Calculated properties

SrVB4 in P6/mmm, hexagonal
functional: MACE-MPA-0 (machine-learned potential)
single-crystal elastic constant C44: 146.1 GPa
Poisson's ratio (Voigt–Reuss–Hill average): 0.199
longitudinal sound velocity v_l (polycrystalline): 9.039 km/s
polycrystalline shear wave velocity: 5.540 km/s
θ_D^el: 839.5 K

tetragonal zinc phosphide, [001] axis strained by +2.4%, remaining dimensions unchanged
functional: mBJ
calculated band gap E_g: 1.4 eV
expt.: unstrained Zn3P2 (P42/nmc): band gap = 1.5 eV (300 K, direct)

ordered SnS1.5Se0.5 in C2/m, monoclinic, under biaxial strain of +2% in the (001) plane, other dimensions fixed
functional: r2SCAN+D3(BJ)
average nearest-neighbour interatomic distance: 2.594 Å
shortest bond length from Sn to its first coordination sphere: 2.555 Å
distance from Sn to its farthest first-shell neighbor: 2.702 Å

GdKS2 in R-3m
functional: PBEsol
enthalpy of formation: -1.9 eV per atom

niobium(IV) carbide in P-6m2, hexagonal
functional: PBEsol
density of states within about 0.2 eV of the Fermi energy: 0.812 states/eV per atom
⟨v_F⟩: 3.681 10⁵ m/s
shear modulus (VRH average): 105.4 GPa
polycrystalline Young's modulus (Hill): 281.7 GPa
ΔE relative to the B1 phase: 429.2 meV atom⁻¹
Poisson's ratio (Voigt–Reuss–Hill average): 0.337
expt.: NbC (B1, Fm-3m): shear modulus = 188 GPa (300 K); NbC (Fm-3m): Young's modulus = 429 GPa (polycrystal, 300 K, nanoindentation), Poisson's ratio = 0.22 (298 K)

LiMgIr4Sn4 in Pmm2, orthorhombic
functional: BLYP
calculated band gap E_g: 0.0 eV

CaZrWO6 in P312, trigonal
functional: PBEsol
remark: without LO-TO splitting
highest optical phonon frequency at Γ: 774 cm^-1

TaNb2W3Al2 in C2, monoclinic, lattice parameters set to TaMo2W3Al2 values
functional: LDA
density of states within about 0.2 eV of the Fermi energy: 0.929 states/eV per atom

ordered In0.5Ga0.5P0.5As0.5 in Pmm2, orthorhombic, -0.8% (001) biaxial strain
functional: PBEsol
m_e*: 0.03 m0

V3SnO8 in P2, +2.25% biaxial strain in the (100) plane
functional: HSE06
magnetization M: 0.2 μB per atom

Mg3La3CoPd2 in P-62m, hexagonal
functional: r²SCAN
average volume per atom: 23 Å³ per atom

CrIr3 in Pm-3m, cubic, [111] axis strained by +1.5%, remaining dimensions unchanged
functional: r²SCAN
density of states within about 0.2 eV of the Fermi energy: 0.679 states/eV per atom
⟨v_F⟩: 5.956 10⁵ m/s
spin polarization P close to the Fermi level: 40.76 %
largest atomic spin magnetic moment: 2.449 μB
E(ε) − E(0): 6.283 meV atom⁻¹
uniaxial tensile stress (negative in compression): 9.446 GPa

indium germanate in C2/m, monoclinic, P = 9 GPa
functional: LDA
m_e*: 0.26 m0

U2CoS5 in C2/c, monoclinic, +1.5% (001) biaxial strain
functional: r²SCAN
density of states within about 0.4 eV of the Fermi energy: 0.541 states/eV per atom
spin polarization P close to the Fermi level: 94.66 %
largest atomic spin magnetic moment: 1.932 μB

PtNO2F6 in Cmmm, orthorhombic, P = 4 GPa
functional: TM
magnetization M: 0.1 μB per atom

TlH2N in P21/m, monoclinic, under biaxial strain of +1.5% in the (001) plane, other dimensions fixed
functional: HSE06
remark: doubtful: a control may not isolate what it is meant to, or may not be quite as described
calculated min. direct gap: 1.919 eV